Computed values

r2SCAN+D3 predicts that CsH2PO4 (space group P21/m) has an effective isotropic shear modulus μ of 11.4 GPa, a Young's modulus of a randomly oriented polycrystal of 29.7 GPa, a ν (polycrystalline) of 0.308, a C11 of 86.4 GPa, a C12 of 15.2 GPa and a C13 of 10.3 GPa. r2SCAN0 predicts that eulytite-type Bi₄Ge₃O₁₂ has a calculated min. direct gap of 6.19 eV. In the lab, it shows a band gap of 4.1 eV (eulytite, 298 K, approximate). optB86b-vdW gives chalcopyrite ZnSiP₂ a formation enthalpy of -0.33 eV per atom. In the lab, it shows a formation enthalpy of -123.9 kJ/mol, or -0.321 eV/atom. RPA gives orthorhombic As₂O₅ (space group #19) (on the r2SCAN structure) (remark: from grey As) a formation enthalpy of -1.34 eV per atom. When it is measured, the formation enthalpy is -221.1 kcal/mol (298 K). HSE06+D3 gives hexagonal Ba₄Ge₃S₉Cl₂ (space group #173) a formation enthalpy of -1.62 eV per atom. PBE+D3 predicts that cubic Tl₃TaS₄ (space group #217) has an average volume per atom of 28.1 Å³ per atom. Experiment gives it a volume of 28.20 Å³/atom (diffraction). RPBE predicts that alpha-MoO₃ (space group #62) (remark: it relaxed far from the starting structure) has a formation enthalpy of -1.81 eV per atom. Experimentally, it has a formation enthalpy of -745 kJ/mol (orthorhombic, 298 K). r2SCAN+D4 predicts that triclinic Ag₂Mo₂O₇ (space group #2) has a calculated E_gap of 2.00 eV. As measured, it has a band gap of 2.63 eV (diffuse reflectance). r2SCAN0 gives orthorhombic Ba₂BiInS₅ (space group #36) a cell length a of 4.168 Å, a unit-cell parameter b of 18.445 Å and a c of 12.892 Å. When it is measured, a = 4.253, b = 18.252, c = 12.685 Å (293 K, diffraction, on the paper's own axes). LAK predicts that monoclinic Mg₇Si₄O₁₄(OH)₂ (space group #5) has a formation enthalpy of -2.84 eV per atom. HSE06+D3 gives cubic NaClO₃ (remark: of the electrons alone, at long wavelengths) an index of refraction of 1.50 and an optical birefringence of 0.000. When it is measured, the refractive index is 1.515 (powder, at 589 nm, grain immersion in white light). PBEsol, Reuss's bound at 300 K, on the crystal relaxed again in that gives fcc Pd a bulk modulus of 193 GPa. In experiments on Pd (Fm-3m), the bulk modulus is 176 GPa (cast). vdW-DF3-opt2 gives orthorhombic BeSiN2 (space group Pna21) a bulk modulus of 226 GPa. G0W0 and the Wannier-Mott model, for the lowest exciton, which may be dark or indirect predicts that trigonal CaZn₂P₂ (space group #164) (on the r2SCAN structure) (remark: estimated for the indirect exciton, with the direct one at 2.02 eV, and with the binding by the Wannier–Mott model) has a calculated opt. band gap of 1.75 eV. vdW-DF2 predicts that cubic GdRh (space group #221) has a formation enthalpy of -0.92 eV per atom. Experimentally, it has a formation enthalpy of -140 kJ/mol (298 K, high temperature calorimetry). HSEsol predicts that tetragonal Cs₂Ag₂TiS₄ (space group #132) has a cell length a of 5.975 Å and a c of 13.623 Å. In experiments on it, a = 6.024, c = 13.566 Å (153 K, X-ray diffraction). HSE06 hybrid DFT gives pyromorphite (Pb₅(PO₄)₃Cl) (remark: of the electrons alone, at long wavelengths) an index of refraction of 1.96 and an optical birefringence of 0.00581. When it is measured, the refractive index is 2.05 (pyromorphite, single crystal, at 589 nm) and the size of the birefringence is 0.008 (pyromorphite, single crystal, at 589 nm). rVV10 predicts that L12 Cu₃Au has an effective isotropic shear modulus μ of 42.3 GPa, a Young's modulus of a randomly oriented polycrystal of 115 GPa, a ν (polycrystalline) of 0.360, a C11 of 169 GPa, a C12 of 121 GPa and a C13 of 121 GPa. Measurements on it find a C11 of 190.7 GPa (fcc, single crystal, ordered) and a C12 of 138.3 GPa (fcc, single crystal, ordered). Measurements on Cu3Au (fcc, Fm-3m) find a Young's modulus of 114.74 GPa (polycrystal). SCAN gives lacunar spinel AlV₄S₈ (space group #216) a cell length a of 9.679 Å. Experiment gives it a = 9.688 Å (single crystal, single-crystal X-ray diffraction). PBE+D3 predicts that tetragonal FeGa₃ (space group #136) has a cell length a of 6.208 Å and a c of 6.478 Å. Measurements on it find a = 6.263, c = 6.555 Å (tetragonal FeGa3 type, powder, X-ray diffraction). r2SCAN+D4, Reuss's bound, as under hydrostatic pressure predicts that O'3-NaNiO₂ (space group #12) has a bulk modulus of 129 GPa. As measured, it has a bulk modulus of 119.6 GPa (monoclinic Jahn-Teller distorted layered, 290 K, high-pressure neutron powder diffraction). vdW-DF2 predicts that TbMnO3 (space group Pnma) has a formation enthalpy of -2.98 eV per atom. r2SCAN0 predicts that rock-salt TmTe (space group Fm-3m) (4f electrons in the valence) has a calculated min. direct gap of 1.38 eV. As measured, it has a band gap of 0.35 eV. rVV10 predicts that layered LiVO₂ has an average volume per atom of 8.9 Å³ per atom.